DFT results

Task: estimate the HISS result for orthorhombic Al4O7V (Cmcm).
Answer: calculated largest spacing between adjacent energy levels near the Fermi level 3.580 eV, calculated energy of the lowest unoccupied state relative to the highest occupied state 3.580 eV and largest local spin magnetic moment μ_spin 2.455 μ_B

In the lab, Ca3GeO (Imma) shows an optical gap of 0.8 eV (from a Tauc plot for a direct gap, at room temperature, by diffuse reflectance, on a pressed powder).
Task: estimate the HSE06 result for a Si-on-O substitution in cubic antiperovskite Ca3GeO (Pm-3m) (1 out of 8) (remark: doubtful: the moment doesn't fit the electron count, so bands are partly filled on this k-mesh).
Answer: calculated largest spacing between adjacent energy levels near the Fermi level 0.272 eV, calculated energy of the lowest unoccupied state relative to the highest occupied state 0.000 eV, total spin magnetic moment of the cell 1.25 μ_B and largest local spin magnetic moment μ_spin 0.327 μ_B